DFT results

Crystal; Symmetry; Case; Functional; Remark; Result; observed
monoclinic MgZn5S4Se2; Cm; -; HSE06; -; "computed widest gap in the density of states around EF 3.074 eV; computed energy of the lowest unoccupied state relative to the highest occupied state 3.074 eV"; -
trigonal Y3AuZn2; P-3m1; (11-20) facet, 7.5 Å film; r2SCAN; -; "average nearest-neighbor distance ⟨dNN⟩ 3.001 Å; vertical distance between the film's topmost and bottommost nuclei 5.083 Å; minimum distance between any two atoms 2.868 Å"; -
Ta3Nb2CrC6; P3m1; neutral Ta-on-Nb antisite (site 2 of 2), 48-atom cell; r2SCAN; -; "average outward breathing displacement of the defect's nearest neighbours -0.015 Å; largest displacement of a host atom 0.017 Å"; -
trigonal In4NP3; P3m1; (11-20) facet, 4.0 Å film; HSE06; -; conduction band minimum below the vacuum level 3.3 eV; -
monoclinic ordered RuAs1.5P0.5; Pm; -; r2SCAN; -; "lattice parameter a 5.360 Å; cell parameter along the b axis 2.973 Å; unit-cell edge length c 6.131 Å"; -
D03 triiron aluminide; -; -; r2SCAN; -; "density of states N(E) averaged over approximately EF ± 0.4 eV 0.762 states/eV per atom; spin polarisation in the vicinity of the Fermi level -55.33 %; largest atomic spin magnetic moment 2.632 μ_B"; ordered moment 1.46 μB (D03, for Fe, 298 K, A site, neutron diffraction)
TiV2Mn; Immm; (100) surface, 5.8 Å film; PBEsol; -; vacuum work function 3.7 eV; -
monoclinic Zr5SnSb2; C2/c; Vac(Zr)^{0} (site 1 of 3), 32-atom cell, from the pure elements; HSE06; doubtful: it includes the strain energy of another functional's geometry; E_f 1.8 eV; -
hexagonal TiNbMo2N4; P-6m2; (11-20) facet, 4.3 Å film; r2SCAN; -; vacuum work function 3.7 eV; -
Sr6Pt2Au; P-31m; (11-20) surface, 11.1 Å film; PET-OMat-S (machine-learned potential); -; surface energy σ 0.5 J m-2; -
tetradymite-type Sb2SeTe2; R-3m; Al substituting for Sb, 25% Al; r²SCAN+rVV10; -; "average distance from the impurity site to the 6 nearest atoms 3.127 Å; ΔV_atom/V_atom 0.794 %"; -
orthorhombic Ti3MoAl2; Cmmm; -; optPBE-vdW; doubtful: it includes the strain energy of another functional's geometry; E_f -0.4 eV atom⁻¹; -
rhombohedral ScZr4Se8; R-3m; -; HSE12s; -; density of states N(E) averaged over approximately EF ± 0.4 eV 0.346 states/eV per atom; -
rhodium; -; Ni(Rh), 1 in 27; r2SCAN; -; density of states N(E) averaged over approximately EF ± 0.4 eV 1.405 states/eV per atom; -
monoclinic Co2Cu2Ni; C2/m; -; MS-PBEl; doubtful: it includes the strain energy of another functional's geometry; excess enthalpy over a mechanical mixture of I4/m Co4Ni and I4/m Cu4Ni 89.02 meV per atom; -
ZrIr2Pd; P4/mmm; Hf substituting for Zr, 1 in 8; HSE06; -; density of states N(E) averaged over approximately EF ± 0.4 eV 0.500 states/eV per atom; -
tetragonal Hf2Ni2Ga; P4/mbm; (101) facet, 11.8 Å film; HSE06; -; computed band-gap energy 0.0 eV; -
cubic CaPtPdIn; F-43m; (110) facet, 7.1 Å film; HSE06; doubtful: it includes the strain energy of another functional's geometry; surface energy σ 0.7 J m-2; -
AlB2-type niobium diboride; -; Y(Nb), 12.5% Y; WC; -; density of states N(E) averaged over approximately EF ± 0.4 eV 0.314 states/eV per atom; -
tetragonal Y2Ru3CoSi4; P-4m2; Ir(Co), 1 in 4; PBEsol; -; substitution energy -0.9 eV; -
orthorhombic HfTi2AlN; Cmcm; Vac(Hf)^{0}, 30-atom cell, from the pure elements; PET-OMat-S (machine-learned potential); -; E_f 3.5 eV; -
rhombohedral Ca2Pd3Au; R-3m; H(i)^{0}, 24-atom cell, from the pure elements; PET-OMat-S (machine-learned potential); -; E_f 0.0 eV; -
Ba2TaO4; I4/mmm; (001) surface, 19.9 Å film; PBEsol; -; surface energy σ 0.5 J m-2; -
MgLa2Cu2; P4/mbm; -; r2SCAN; -; atomic volume 25 Å3/atom; volume 24.86 Å³/atom (diffraction)